Computed values

HSE06@PBE run on fluorite cadmium difluoride, on the lattice of CaF2 finished: calculated smallest direct gap = 5.582 eV; vs measured: unstrained CdF2 (Fm-3m): smallest direct gap = 8.4 eV
PET-OMAD-S (machine-learned potential) run on Cd2HgS3 (Imm2) finished: bulk modulus = 60 GPa
PBEsol run on hexagonal diamond elemental silicon (P6₃/mmc) finished: volume = 20.0 Å³/atom; vs measured: Si (Fd-3m): volume = 20.02 Å³/atom (diffraction)
r2SCAN run on face-centered cubic elemental rubidium finished: electron-phonon coupling constant λ = 0.091, electrons' mean free path at 300 K = 59.12 nm
PBEsol run on cubic AlTa (Pm3̄m) finished: energy of formation = 0.09 eV/atom; vs measured: AlTa (phase not stated): formation enthalpy = -0.416 eV/atom (298 K)
PET-OMAD-S (machine-learned potential) run on MgAgAs-type PtLuSb finished: bulk modulus = 102 GPa
LDA run on trigonal MgPb₂S₂Se (P3̄m1) finished: energy of formation = -0.84 eV/atom
PBE0 run on trigonal Al₃InN₄ (P3m1) finished: calculated smallest direct gap = 3.305 eV
PET-OMAD-S (machine-learned potential) run on trigonal SnSi₇ (P3m1) finished: bulk modulus = 79 GPa
PBE+D4 run on aluminium nitride finished: volume = 10.4 Å³/atom; vs measured: volume = 10.43 Å³/atom (diffraction)
GW (G₀W₀@PBE) run on zinc-blende GaP (F-43m) finished: calculated band gap = 2.17 eV; vs measured: band gap = 2.26 eV (zinc blende, indirect)
PBEsol run on cubic MnV (Pm3̄m) finished: lattice constant a = 2.837 Å, density = 7.700 g/cm³, mean distance to the nearest neighbour = 2.457 Å; vs measured: a = 2.904 Å (powder, X-ray Debye-Scherrer)
LDA run on TaN (P-62m) finished: density of states within about 0.2 eV of the Fermi level = 0.095 states/eV per atom
PET-OMAD-S (machine-learned potential) run on tetragonal TiTa₃C₄ (P4/mmm) finished: energy of formation = -0.80 eV/atom
PBEsol run on gamma-VH2 (Fm-3m) finished: phonon-limited resistivity at 300 K = 12.1 μΩ cm
PET-OMAD-S (machine-learned potential) run on NbWMo2 (Cmmm) finished: volume = 15.9 Å³/atom
BLYP run on cubic ZnBa (Pm3̄m) finished: volume = 33.6 Å³/atom
PBEsol run on Na3As-type trilithium phosphide, +1% biaxial strain in the (11-20) plane finished: hole mass (harmonic mean over directions) = 0.610 m_e, shear modulus (Hill average) = 33.91 GPa, Young's modulus (Hill average) = 78.56 GPa, energy relative to the unstrained cell = 0.915 meV/atom, mean in-plane stress, positive in tension = 0.996 GPa
WC run on B2 ScCu (Pm-3m) finished: density of states within about 0.2 eV of the Fermi level = 0.682 states/eV per atom, mean Fermi velocity = 4.797 10⁵ m/s
PBE+rVV10L run on cubic CoVSi (F4̄3m) finished: energy of formation = -0.56 eV/atom
r2SCAN+rVV10 run on brucite (MgH₂O₂), +3% biaxial strain in the (0001) plane finished: energy relative to the unstrained cell = 8.506 meV/atom, mean in-plane stress, positive in tension = 6.088 GPa
PET-OMAD-S (machine-learned potential) run on KTaO3 (Pm-3m), -2.4% biaxial strain in the (001) plane finished: volume = 12.2 Å³/atom; vs measured: unstrained KTaO3 (Pm-3m): volume = 12.69 Å³/atom (298 K, diffraction)
revPBE run on ZnSe (P63/mmc) (remark: doubtful: it includes the strain energy of another functional's geometry) finished: energy relative to the wurtzite structure = 348.1 meV/atom
PET-MAD-S 1.6 (machine-learned potential) run on MAX-phase Ti₂CGa finished: volume = 13.6 Å³/atom